Within PBEsol, Mg3Zn5O8 (P3m1) (shear strain of +4.5% between the [11-20] and [0001] directions) is found to have a harmonic mean of the directional hole effective masses of 0.906 m_e, an E_strained − E_unstrained of 3.034 meV per atom and a τ_shear of 1.833 GPa.
In2GaAlN4 (P3m1) was studied in PBEsol, where its mean atomic volume equals 13.1 Å^3/atom.
Hf3Zr2Se10 (P-3m1) (+1% biaxial strain in the (0001) plane) was studied in HSE06@PBE, where its theoretical band gap equals 1.01 eV.
Within GFN1-xTB (tight binding), Sn3Ge4Si3 (Cm) (biaxially strained by -0.8% in the (100) plane) is found to have an E_strained − E_unstrained of 1.196 meV per atom and a mean biaxial stress (tension positive) of -0.929 GPa.
Na4Mg2SeS3 (P1) was studied in r2SCAN, where its calculated density equals 2.069 g/cm³, its mean nearest-neighbour distance equals 2.637 Å, its a-axis length equals 7.815 Å, its lattice constant b equals 7.818 Å and its cell length c equals 8.877 Å.
CdPbSe2 (R-3m) was studied in PBEsol, where its E_form equals -0.50 eV atom⁻¹.
Within optB86b-vdW, PbSnSSe (Pmm2) is found to have a mean atomic volume of 27.3 Å^3/atom.
When Al2Cu (I4/mcm) is measured, the volume is 14.96 Å³/atom (diffraction). Al2Cu (P4/mmm) was studied in PBEsol, where its mean atomic volume equals 15.9 Å^3/atom.
Within PBE, Al2PAs (P3m1) is found to have a harmonic mean of the directional hole effective masses of 0.325 m_e.
PdTe2 (P-3m1) was studied in optB88-vdW, where its near-Fermi-level density of states (DOS, window half-width ≈ 0.2 eV) equals 0.512 states/eV per atom and its Fermi-surface average of vF equals 6.313 10⁵ m/s.
Within PBE, Sr2HfSnO6 (P4/m) is found to have a theoretical minimum direct band gap of 4.051 eV.
zinc-blende zirconium carbide was studied in RPBE, where its theoretical minimum direct band gap equals 0.573 eV.
Within TPSS, Zr2HfTiO8 (P1) (biaxially strained by +1% in the (100) plane) is found to have a me* of 2.67 m_e.
sodium hexafluorophosphate (NaPF6) (R-3) was studied in LDA, where its me* equals 0.63 m_e.
SnGe7 (R3m) (biaxially strained by +3% in the (0001) plane) was studied in GFN1-xTB (tight binding), where its near-Fermi-level density of states (DOS, window half-width ≈ 0.2 eV) equals 0.071 states/eV per atom, its E_strained − E_unstrained equals 15.76 meV per atom and its mean biaxial stress (tension positive) equals 3.163 GPa.
Within PBEsol, hcp Fe (P63/mmc) is found to have a lowest Γ-point phonon frequency excluding acoustic modes (imaginary reported as negative) of 245.5 cm⁻¹.